Simulation summary

vdW-DF3-opt1 gives V2S [P4/nmm] an electronic density of states near the Fermi level (within about 0.4 eV) of 0.727 states/eV per atom.
OFR2 predicts that MgCu2Zn3 [Cmmm] has an electronic density of states near the Fermi level (within about 0.4 eV) of 0.287 states/eV per atom.
HSEsol gives GdIr2Si2 [I4/mmm] (+2% biaxial strain in the (001) plane) an electronic density of states near the Fermi level (within about 0.4 eV) of 0.246 states/eV per atom, a maximum local spin moment of 7.134 Bohr magnetons, a ΔE vs. the undeformed cell of 17.23 meV atom⁻¹ and an avg. in-plane stress (+ = tension) of 8.236 GPa.
r2SCAN gives La₆Sb₂AsTe₃ [C2/m, no. 12] an electronic density of states near the Fermi level (within about 0.4 eV) of 0.462 states/eV per atom, a maximum zone-centre vibrational frequency of the computational cell of 154.1 cm-1 and a La₂AsTe–La₂SbTe mixing energy (P4/mmm endmembers as reference) of -1.305 meV atom⁻¹.
HSE12s predicts that triiron silicide [I4/mmm, no. 139] (remark: doubtful: it relaxed to a cell whose proportions differ from the given one's by over 8%) has an electronic density of states near the Fermi level (within about 0.4 eV) of 0.297 states/eV per atom, a degree of spin polarisation around EF of -36.52 % and a maximum local spin moment of 3.170 Bohr magnetons. Experimentally, Fe3Si (DO3 ordered, Fm-3m) has an ordered moment of 1.35 μB (for Fe, polarized neutron diffraction).
rev-vdW-DF2 predicts that the iridium gallium oxide IrGaO₄ [I4₁md, no. 109] has an electronic density of states near the Fermi level (within about 0.4 eV) of 0.412 states/eV per atom.
optB88-vdW gives MnNiO2 [Cmmm] (on the lattice of MgNiO2) an electronic density of states near the Fermi level (within about 0.4 eV) of 0.623 states/eV per atom, a degree of spin polarisation around EF of 13.47 % and a maximum local spin moment of 3.899 Bohr magnetons.
v2-sregTM gives PdTeSe [P2₁/c, no. 14] an electronic density of states near the Fermi level (within about 0.4 eV) of 0.528 states/eV per atom.
PBEsol gives PbNi2Sn2O7 [I4/mmm] (remark: not the ground state) an electronic density of states near the Fermi level (within about 0.4 eV) of 0.160 states/eV per atom, a degree of spin polarisation around EF of -16.84 %, a VRH shear modulus G of 67.20 GPa, a VRH Young's modulus of 176.8 GPa, a C11 of 281.8 GPa and a C12 of 125.1 GPa.
r2SCAN+SOC gives ordered Pd₃In₁.₅Ga₀.₅Hf [Cmmm, no. 65] an electronic density of states near the Fermi level (within about 0.4 eV) of 0.344 states/eV per atom and a Pd₂InHf–Pd₂InGa mixing energy (P4/mmm endmembers as reference) of -16.39 meV atom⁻¹.
HSE12 predicts that Bi₂Sb₄As₃Se₃ [P1̄, no. 2] has an electronic density of states near the Fermi level (within about 0.4 eV) of 0.342 states/eV per atom.
r2SCAN+rVV10 predicts that SnZr3STe7 [P3m1] (-3.6% biaxial strain in the (0001) plane) has an electronic density of states near the Fermi level (within about 0.4 eV) of 0.329 states/eV per atom, a ΔE vs. the undeformed cell of 26.16 meV atom⁻¹ and an avg. in-plane stress (+ = tension) of -3.746 GPa.